How well do first-principles methods describe glaserite-type Cs3NaMo2O8?

### Lattice constant a
| source | value | notes |
|---|---|---|
| r2SCAN meta-GGA | 6.33 Å | calculated |
| HSE06 hybrid DFT | 6.407 Å | calculated |
| experiment | 6.344 Å | powder, 295 K, X-ray diffraction |

### Formation energy
| source | value | notes |
|---|---|---|
| HSE06 hybrid DFT | -2.1 eV/atom | calculated |
| r2SCAN meta-GGA | -2.274 eV/atom | calculated |
| DFT (PBEsol) | -2.142 eV/atom | calculated |
| r2SCAN+rVV10 | -2.305 eV/atom | calculated |
| experiment | -3000 kJ/mol for Cs3Na(MoO4)2, or -2.22 eV/atom | formation enthalpy, glaserite type, powder, 298.15 K, solution calorimetry in 2 M HNO3 |

### Lattice constant c
| source | value | notes |
|---|---|---|
| HSE06 hybrid DFT | 8.289 Å | calculated |
| r2SCAN meta-GGA | 8.231 Å | calculated |
| experiment | 8.219 Å | powder, 295 K, X-ray diffraction |